First-principles data

* Co1 Ge1 Ni1 Si1 (space group Pmm2), ε_biax = -1% in the (100) plane: DFT-PBEsol (remark: doubtful: the average over energy may be far from the value at the Fermi level itself, and can even change the other way) density of electronic states g(E) within roughly 0.2 eV on either side of the Fermi level 0.530 states/eV per atom
* fcc Rh: DFT-PBE density of electronic states g(E) within roughly 0.2 eV on either side of the Fermi level 1.371 states/eV per atom, mean carrier speed at the Fermi energy 5.854 10⁵ m/s, G_VRH 154.5 GPa, E_Hill 386.7 GPa, elastic stiffness c11 414.1 GPa, elastic stiffness c12 182.0 GPa [observed: shear modulus = 149.19 GPa (298 K, average of experimental values), Young's modulus = 386 GPa (293 K, 99% purity), C11 = 413 GPa (single crystal), C12 = 193.5 GPa (single crystal, 300 K)]
* ordered Ba₀.₅Ca₀.₅PdSi (space group Pmm2): DFT-PBEsol density of electronic states g(E) within roughly 0.2 eV on either side of the Fermi level 0.779 states/eV per atom
* InGaSe2 (space group P4/mmm), +1.5% biaxial strain in the (001) plane: SCAN density of electronic states g(E) within roughly 0.2 eV on either side of the Fermi level 0.390 states/eV per atom, average in-plane stress (tensile positive) 0.776 GPa
* Mo2 N3 Ta1 (space group P-3m1): DFT-PBE density of electronic states g(E) within roughly 0.2 eV on either side of the Fermi level 0.567 states/eV per atom
* B3 N4 Sc1 (space group Pmm2), constrained to the AlB₃N₄ lattice: DFT (LDA) density of electronic states g(E) within roughly 0.2 eV on either side of the Fermi level 0.171 states/eV per atom
* Al1 O6 Sr2 V1 (space group P4/mmm): DFT-PBE density of electronic states g(E) within roughly 0.2 eV on either side of the Fermi level 0.090 states/eV per atom
* ordered Li₂AuSi₀.₅Sn₀.₅ (space group R3m): revPBE density of electronic states g(E) within roughly 0.2 eV on either side of the Fermi level 0.263 states/eV per atom
* Co1 Cu1 La2 Sb4 (space group P-4m2): SCAN density of electronic states g(E) within roughly 0.2 eV on either side of the Fermi level 0.375 states/eV per atom, spin polarisation near the Fermi level -7.44 %, largest local spin magnetic moment μ_spin 1.750 μ_B
* Co2 Si1 (space group P6₃/mmc), P = 6 GPa: DFT-r2SCAN density of electronic states g(E) within roughly 0.2 eV on either side of the Fermi level 0.725 states/eV per atom
* In2 Ni1 Sn1 (space group P3m1), P = 2 GPa: DFT-PBE density of electronic states g(E) within roughly 0.2 eV on either side of the Fermi level 0.522 states/eV per atom
* VO2 (space group P42/mnm), on the lattice of NbO2: DFT (LDA) density of electronic states g(E) within roughly 0.2 eV on either side of the Fermi level 0.734 states/eV per atom, spin polarisation near the Fermi level 98.37 %, largest local spin magnetic moment μ_spin 1.074 μ_B